Simulation summary

In experiments on YTe (Fm-3m), the volume is 28.57 Å³/atom (diffraction). rocksalt yttrium monotelluride in Fm-3m was studied in DFT-LDA, where its V/N equals 27.3 Å³/atom.